Simulation summary

| Formula | Space group | System | Method | Remark | Result | measured |
|---|---|---|---|---|---|---|
| Ir2WMg | #225 | - | Meep, on r2SCAN | - | ER of the wire-grid polarizer (WGP) at 365 nm 43.8 dB; 365 nm transmittance as a wire-grid polarizer 63 % | - |
| Sr3Cu4Ge4 | Immm | - | anisotropic Eliashberg theory in r2SCAN | - | superconducting transition temperature from anisotropic Eliashberg theory with the r2SCAN functional 0.3 K | - |
| Li3SbSe4 | #31 | - | r2SCANh | - | E_form -0.9 eV/atom | - |
| GaSiTe3 | P-31m | - | HSE06+D3 | - | calculated direct band gap 0.67 eV; crystal density 5.88 g/cc; energy relative to competing phases 23 meV per atom | - |
| FeLiF3 | #36 | - | Boltzmann equation in r2SCAN+U | - | wave-like tunneling fraction of the lattice thermal conductivity at room temperature from the Boltzmann transport equation with r2SCAN+U 9.15 %; mean relative phonon linewidth at room temperature (r2SCAN+U) 3.0 % | - |
| NbTiB4 | #191 | - | anisotropic Eliashberg theory in r2SCAN | - | anisotropic Migdal–Eliashberg critical temperature Tc (r²SCAN, SOC-corrected where applicable) 0.0 K | - |
| MnCaO3 | #62 | - | r2SCAN+U+rVV10 | - | bulk modulus K 198 GPa | bulk modulus 173.4 GPa (orthorhombic perovskite, powder, synchrotron XRD in diamond anvil cell) |
| Ti9SnO20 | C2/m | - | r²SCAN | - | calculated Kane energy parameter of the lowest vertical band-to-band transition 0.00 eV | - |
| Ti2PbO6 | #12 | - | Boltzmann equation in the hybrid HSE06 | - | relative coherence contribution to the lattice thermal conductivity at room temperature (BTE, HSE06) 9.97 %; lattice thermal conductivity anisotropy ratio κ_max/κ_min at room temperature (BTE, HSE06) 1.50; LTC in the most thermally resistive direction at room temperature from the phonon Boltzmann equation at the HSE06 level 4.53 W m-1 K-1; mean ratio of phonon linewidth to phonon frequency at room temperature from the Boltzmann equation with HSE06 force constants 3.26 %; mean phonon thermal conductivity at room temperature from Boltzmann transport with the HSE06 hybrid functional 5.41 W m-1 K-1; orientation-averaged phonon thermal conductivity at room temperature for a crystallite size of 20 nm, calculated with the HSE06 hybrid functional 3.01 W m-1 K-1 | - |
| In2Bi2Se5 | #160 | - | HSE | - | calculated band gap Eg 0.8 eV | - |
| alpha-UCdO4 | - | - | r²SCAN | - | magnetization M 0.0 μ_B/atom | - |
| PbK6Se4 | #186 | - | HSE | - | calculated direct band gap 2.47 eV; calculated band gap including spin-orbit coupling 2.26 eV | - |
| MgLi2SiS4 | #31 | - | r2SCAN+rVV10 | - | E_form -1.3 eV/atom | - |
| NbTe2 | #186 | - | r2SCAN+D4 | the magnetic order is undecided | maximum local magnetic moment 0.64 μ_B; saturation magnetisation μ_0M_s 0.00 T; magnitude of the spin polarization at the Fermi level 0.00 %; energetic preference for ferromagnetism over the lowest-lying alternative ordering 0.0 meV per magnetic atom | - |
| Mo2GdTlO8 | #60 | - | r2SCAN+U | the magnetic order is undecided | maximum local magnetic moment 6.87 μ_B; saturation magnetisation μ_0M_s 0.00 T; energetic preference for ferromagnetism over the lowest-lying alternative ordering 0.0 meV per magnetic atom | - |
| Cu3Pd4 (20-3) | #12 | - | r²SCAN | - | surface formation energy 1.6 J m-2 | - |
| Na3TeF | #221 | temperature: 900, carriers: holes, doping: 19 | r²SCAN | - | μh (AMSET, 900 K, second-best axis) 1 cm2/V·s; fraction of hole scattering due to polar phonons in the pure crystal at 900 K 96 %; hole POP scattering rate at 900 K (undoped crystal) 1211.6 per ps; μh (p = 10¹⁹ cm⁻³, 900 K, AMSET) 1 cm2/V·s; σ (p = 10¹⁹ cm⁻³, 900 K, AMSET) 2 S/cm; p-type PF_max (AMSET, best axis, 900 K) 10.8 μW/(cm K²) | - |
| langasite-type NbAl3Ca3Si2O14 | - | - | r2SCAN, harmonic | - | r2SCAN frequency of the lowest optical mode at Γ (negative values denote imaginary frequencies) 72 cm-1; r2SCAN frequency of the softest cell-doubling mode (imaginary shown as negative) 63 cm-1; softest unstable phonon frequency calculated with the r2SCAN functional (negative, or 0 if there is none) 0 cm-1; maximum phonon frequency (r2SCAN) 1053 cm-1; mean vibrational frequency from the r²SCAN functional 443 cm-1; ω_upper/ω_lower of the lowest phonon gap (r2SCAN, 1 if none) 1.05 | - |
| Cr3Si-type Nb3Sb | - | - | r²SCAN | - | plasma frequency anisotropy ωp,mid/ωp,max along the principal axes 1; fraction of incident solar radiation absorbed by a flat surface 40 %; light transmittance τv of a layer of thickness 10 nm under daylight illumination 14 %; localised surface plasmon Q factor (−ε1/ε2) for 633 nm light 0.00; R(633 nm) 56 %; absolute reflectance anisotropy between polarizations at 633 nm 0 points | - |
| Mn3Hf2Ge | #194 | j: 0.6, double counting: fixed, bands: r2scan, kelvin: 600 | r2SCAN+DMFT at 600 K with J = 0.6 eV and a fixed double counting, paramagnetic, with an assumed rate for phonons | - | DMFT resistivity in the paramagnetic state at 600 K 105 μΩ·cm | - |
| Zn4OSe3 | P-43m | temperature: 300, carriers: holes, doping: 19 | AMSET in r2SCAN | - | hole mobility at room temperature (AMSET) 24 cm2/V·s; p-type Seebeck coefficient S (10¹⁹ cm⁻³, 300 K, AMSET) 406 uV/K; AMSET power factor S²σ at optimal hole doping at room temperature 28.2 μW/(cm K²) | - |
| SnRh2Sb | #26 | - | G0W0@r2SCAN | - | τe at 2 eV (G₀W₀) 10.2 fs; G0W0 electron inelastic mean free path at 2 eV 6.6 nm; G0W0 electron inelastic mean free path at 5 eV 1.7 nm; hot-hole lifetime at 2 eV (G0W0) 7.0 fs; hole λ_inel (2 eV, G₀W₀) 1.1 nm | - |
| antiperovskite InCe3C | - | - | r2SCAN+rVV10 | - | crystal density 7.22 g/cc; energy relative to competing phases -87 meV per atom; E_coh 5.13 eV/atom; N(EF) 0.81 per eV per atom | - |
| Mg7SiN6 | #72 | - | strained cells' levels (r2SCAN, without spin-orbit coupling) | - | hole deformation potential 2.4 eV | - |